First-principles data

Cs3MgH4F [I4/mcm]
functional: DFT (r2SCAN)
average volume per atom: 23.4 Å³/atom

antiperovskite BiMg3N
functional: r²SCAN+rVV10
average volume per atom: 16.9 Å³/atom

AlCu2 [#189]
functional: DFT (r2SCAN)
average volume per atom: 12.5 Å³/atom

BaCl4Pb [#26]
functional: DFT (r2SCAN)
average volume per atom: 28.3 Å³/atom

Ag3ITe [#146]
functional: r²SCAN+rVV10
average volume per atom: 26.2 Å³/atom

SrZnO2 [Pnma]
functional: DFT (r2SCAN)
average volume per atom: 13.8 Å³/atom
lab value: volume = 13.90 Å³/atom (diffraction)

Mo3Al2B10 [R-3m]
functional: r²SCAN+rVV10
average volume per atom: 8.7 Å³/atom

rhombohedral perovskite KNbO3
functional: hybrid DFT (HSE06)
average volume per atom: 13.0 Å³/atom
lab value: KNbO3 (P4mm): volume = 12.98 Å³/atom (diffraction)

CsTe6Th2 [#71]
functional: vdW-DF-cx
average volume per atom: 37.0 Å³/atom

F2MoO4Pb2 [#41]
functional: r²SCAN+rVV10
average volume per atom: 14.5 Å³/atom

CaLaH4F [R3m]
functional: DFT (r2SCAN)
average volume per atom: 12.8 Å³/atom

NaO2Rh [#186]
functional: DFT (r2SCAN)
average volume per atom: 10.9 Å³/atom
lab value: NaO2Rh (R-3m): volume = 10.75 Å³/atom (diffraction)

Br2FSb [#8]
functional: optB86b-vdW
average volume per atom: 28.0 Å³/atom

As2MoTe2W [#186], spin-paired calculation
functional: r²SCAN+D4
average volume per atom: 22.4 Å³/atom

NbOCl3·H2O [#14]
functional: DFT (r2SCAN)
average volume per atom: 19.8 Å³/atom

BiSeTh [#129]
functional: r²SCAN+rVV10
average volume per atom: 27.9 Å³/atom